Calculated properties

Task: estimate the revTPSS result for the (110) surface of NbP in I41md (8.2 Å film) (remark: doubtful: the gap is so narrow that the bands may be crossed or inverted).
Answer: theoretical minimum direct band gap 0.168 eV

Task: estimate the WC result for the Se$_{2}$Si(110) surface in I$\bar{4}$2d (10.6 Å thick).
Answer: theoretical minimum direct band gap 1.974 eV

Q: What does DFT (PBE) give for the rock-salt CsF(110) surface in Fm$\bar{3}$m (6.3 Å thick)?
A: The theoretical minimum direct band gap is 4.234 eV.

Q: What does HSE06@PBE give for AlInO3 in R3c?
A: The theoretical minimum direct band gap is 4.032 eV.

Q: What does DFT (PBEsol) give for the InN$_{4}$Sc$_{2}$Y(100) surface in I$\bar{4}$m2 (9.2 Å thick)?
A: The theoretical minimum direct band gap is 1.011 eV.

In experiments on bulk MgO (magnesia, Fm-3m), the band gap is 7.8 eV.
Task: estimate the r²SCAN+D4 result for the MgO(110) surface (19.3 Å thick).
Answer: theoretical minimum direct band gap 2.736 eV

Experiment gives bulk O2Sn (rutile, P42/mnm) a band gap of 3.6 eV (direct, low temperature).
Task: estimate the DFT (r2SCAN) result for the rutile O$_{2}$Sn(100) surface in P4$_{2}$/mnm (9.7 Å thick).
Answer: theoretical minimum direct band gap 2.014 eV

When bulk ZrO2 (monoclinic, P21/c) is measured, the smallest direct gap is 5.3 eV (electron energy loss spectroscopy).
Task: estimate the PW91 result for the (110) surface of anatase-type ZrO2 in I41/amd (4.3 Å film).
Answer: theoretical minimum direct band gap 2.722 eV

Task: estimate the DFT (PBE) result for a sheet of Sn2H.
Answer: theoretical minimum direct band gap 0.316 eV

Task: estimate the DFT (r2SCAN) result for AlInN$_{6}$Sc$_{4}$ in C2/m.
Answer: theoretical minimum direct band gap 2.069 eV

Task: estimate the DFT (PBE) result for a (001) film of MgS (~10 Å thick, outermost Mg replaced by Zn).
Answer: theoretical minimum direct band gap 1.621 eV

Task: estimate the DFT (LDA) result for a sheet of AsSSbTe$_{2}$ in R3m (1-layer-thick film).
Answer: theoretical minimum direct band gap 0.909 eV

Q: What does DFT (PBE) give for the orthorhombic perovskite AlO$_{3}$Sc(001) surface (7.5 Å thick)?
A: The theoretical minimum direct band gap is 3.621 eV.

Q: What does HSE06@PBE give for the (11-20) surface of YAlO3 in R-3c (10.5 Å film)?
A: The theoretical minimum direct band gap is 5.795 eV.

Q: What does HSE06@PBE give for a sheet of Ge$_{2}$SSe$_{3}$Sn$_{2}$ in Pm (1-layer-thick film)?
A: The theoretical minimum direct band gap is 1.555 eV.

In the lab, BN (hexagonal (h-BN), P63/mmc) shows a smallest direct gap of 6.4 eV (film, 300 K, photocurrent spectroscopy).
Task: estimate the rev-vdW-DF2 result for a sheet of BN in Fmm2 (3-layer-thick film).
Answer: theoretical minimum direct band gap 4.156 eV

Task: estimate the RPBE+D3 result for the (11-20) surface of Al2NP in P3m1 (3.5 Å film).
Answer: theoretical minimum direct band gap 2.723 eV

Task: estimate the HSE06@PBE result for vacancy-ordered double perovskite K2PtBr6 in Fm-3m.
Answer: theoretical minimum direct band gap 2.149 eV

Measurements on bulk HfO2 (monoclinic, P21/c) find a smallest direct gap of 5.61 eV (powder, 300 K, diffuse reflectance).
Q: What does DFT (PBE) give for the anatase HfO$_{2}$(001) surface (7.9 Å thick)?
A: The theoretical minimum direct band gap is 3.892 eV.

Q: What does hybrid DFT (HSE06) give for the (11-20) surface of Ga2AlAs3 in P3m1 (10.1 Å film)?
A: The theoretical minimum direct band gap is 1.778 eV.

Q: What does r²SCAN+rVV10 give for Si2CO2 in I-4m2?
A: The theoretical minimum direct band gap is 3.276 eV.

Q: What does hybrid DFT (HSE06) give for the ordered Ge$_{0.5}$Si$_{0.5}$O$_{2}$(001) surface in P$\bar{4}$2$_{1}$m (5.6 Å thick)?
A: The theoretical minimum direct band gap is 5.045 eV.

Q: What does DFT (r2SCAN) give for chalcopyrite-type CuN$_{2}$P?
A: The theoretical minimum direct band gap is 2.420 eV.

Q: What does DFT (LDA) give for a sheet of 3R-MoSSe (1-layer-thick film)?
A: The theoretical minimum direct band gap is 1.689 eV.